Within r2SCAN meta-GGA, TiNiPt2AlGa (Pmm2) (Pmm2 order with 50% unlike pairs) is found to have a formation energy of -0.71 eV/atom. Within DFT (PBEsol), BaGe4O9 (P321) (-0.8% biaxial strain in the (11-20) plane) is found to have a lowest optical phonon at the zone centre (negative if imaginary) of 49.48 cm⁻¹, a mean electronic relative permittivity of 3.546 and a long-wavelength refractive index (mean over directions) of 1.883. In the lab, unstrained BaGe4O9 (P321) shows a refractive index of 1.783 (at 589 nm, along c, polarizing microscope). MgZn₅Se₄Te₂ (P31m) was studied in r²SCANh, where its computed band gap equals 2.35 eV. scheelite strontium tungstate (I4₁/a) was studied in r2SCAN meta-GGA, where its electron effective mass equals 3.01 m_e. Ca₄SnTe₅ (I4/mmm) was studied in r2SCAN meta-GGA, where its electron effective mass equals 0.15 m_e. Within r²SCAN+D3(BJ)-ATM, C₅H₅BO₄ (P2₁/c) (-1.2% biaxial strain in the (001) plane) is found to have a volume of 9.4 Å³/atom. Measurements on unstrained C5H5BO4 (P21/c) find a volume of 10.04 Å³/atom (100 K, diffraction). Within r2SCAN meta-GGA, Ni₂Fe₂Co₃ (R3m) is found to have a density of states within about 0.2 eV of the Fermi level of 0.828 states/eV per atom, a spin polarisation near the Fermi level of -67.89 % and a largest spin moment on one atom of 2.880 μB. Within rSCAN, Ba₂BiSb₃S₈ (Cm) (remark: doubtful: it includes the strain energy of another functional's geometry) is found to have a formation energy of -0.93 eV/atom. Within HLE17, C₁₀H₂₂MgN₄O₁₆P₄ (P-1) (at 8 GPa) is found to have a computed band gap of 4.49 eV. Within r2SCAN meta-GGA, ZnVO₃ (R-3) is found to have a formation energy of -2.21 eV/atom. BaIn₄As₂ (C2/m) was studied in N12, where its density of states within about 0.2 eV of the Fermi level equals 0.422 states/eV per atom. Within HISS+SOC, Nb₆NiAu (Pm-3) is found to have a volume of 16.8 Å³/atom.